Calculated properties

ZrPtS2Se2, sheet, +1.5% uniaxial strain along a shortest lattice vector by r2SCAN => calculated smallest direct gap 1.277 eV
TaLuO4 (P-4m2) by PBE => volume 11.4 Å³ per atom [lab value: TaLuO4 (P2/c): volume = 11.92 Å³/atom (diffraction)]
GaLi5N2Te (P4/mmm) by LDA => lowest optical phonon at the zone centre (negative if imaginary) 83.78 cm⁻¹
Mg4S3Te (Cm) by PBEsol => energy of formation -1.23 eV per atom
Ti2GaTlS6 (Pmm2) by PBE0 => calculated band gap 2.28 eV
TiZr2HfO8 (Pm) by PBE => calculated smallest direct gap 3.366 eV
NiAs-type TiSb (P63/mmc), started as P63/mmc by r2SCAN => energy of formation -0.57 eV per atom [lab value: formation enthalpy = -127 kJ/mol (give or take 0.025, at 298 K, by direct synthesis calorimetry)]
VTiO4 (Pmn21) by PBE => largest spin moment on one atom 0.731 μB, energy relative to the P21/c structure -4.83 meV/atom
Ruddlesden-Popper SnSr2O4 (I4/mmm), -1% biaxial strain in the (100) plane by PBEsol => hole mass (harmonic mean over directions) 1.322 m_e, energy relative to the unstrained cell 2.812 meV/atom, mean in-plane stress, positive in tension -2.956 GPa
Zn2SSe (P-4m2), +1.5% biaxial strain in the (001) plane by PBE => hole mass (harmonic mean over directions) 0.287 m_e, energy relative to the unstrained cell 2.140 meV/atom, mean in-plane stress, positive in tension 1.173 GPa
SbAgSn2Al2 (P-6m2), at 3 GPa by PBE => change in volume -4.692 %
ZnH2O2, sheet by PBEsol+D3(BJ) => ionization potential 3.94 eV
ZrMnNaF7 (Cmcm) by PBE+U => largest spin moment on one atom 4.690 μB
Mo3WS6Se2 (P-6m2) by PBE+D3(BJ) (remark: doubtful) => hole mass (harmonic mean over directions) 0.770 m_e
CdAg2Mg (Fm-3m) by MACE-MPA-0 (machine-learned potential) => volume 18.9 Å³ per atom [lab value: volume = 18.29 Å³/atom (diffraction)]
AlGa3N2Sb2 (Cm) by PBEsol => density 5.864 g/cm³, mean distance to the nearest neighbour 2.140 Å, lattice constant a 11.77 Å, lattice constant b 3.090 Å, lattice constant c 9.015 Å, β of the conventional cell 118.7 °
Ti2TaHfO8 (Pmmm) by PBEsol => volume 11.3 Å³ per atom
WBa2O5 (Pnma) by PBE => density 7.006 g/cm³, mean distance to the nearest neighbour 2.116 Å, lattice constant a 7.541 Å, lattice constant b 5.800 Å, lattice constant c 11.67 Å, mean distance from the Ba site to its 10 nearest neighbours 2.898 Å [lab value: a = 7.383, b = 5.714, c = 11.47 Å (single crystal, single-crystal X-ray diffraction, on the paper's own axes)]
GaLiSiO4 (C2/m), at 12 GPa by PBEsol (remark: doubtful) => hole mass (harmonic mean over directions) 1.512 m_e
NiMnLi2O3 (P212121) by PBE+U => energy of formation -1.74 eV per atom
Sn2Cu2Au3Ag (Pm), +3% biaxial strain in the (001) plane, other dimensions held by PBE => mean distance to the nearest neighbour 2.750 Å, shortest distance from Ag to its first shell of neighbours 2.796 Å, longest distance from Ag to its first shell of neighbours 3.100 Å
Ge2SeTe (Cm) by PBEsol => volume 24.0 Å³ per atom
NiPtMnFe3 (P4mm), -1.5% biaxial strain in the (001) plane by PBEsol (remark: doubtful) => net moment 0.99 μB per atom
ZrS2, two-dimensional structure by LDA => lowest optical phonon at the zone centre (negative if imaginary) 159.4 cm⁻¹